Calculated properties

Pb$_{6}$C$_{5}$Ge (#156) by SevenNet-0 (machine-learned potential) → cell volume per atom 21.0 Å^3/atom
Mo$_{6}$IrAu (#200), +3% (110) biaxial strain by PET-OMAD-S (machine-learned potential) → cell volume per atom 15.7 Å^3/atom
BiSi$_{3}$ (#229) by DFT (PBEsol) → cell volume per atom 20.4 Å^3/atom
hafnium silicate (HfSiO$_{4}$) (#119) by PET-MAD-S 1.6+D3(BJ) (machine-learned potential) → cell volume per atom 11.2 Å^3/atom; vs lab value: HfSiO4 (I41/amd): volume 10.73 Å³/atom (diffraction)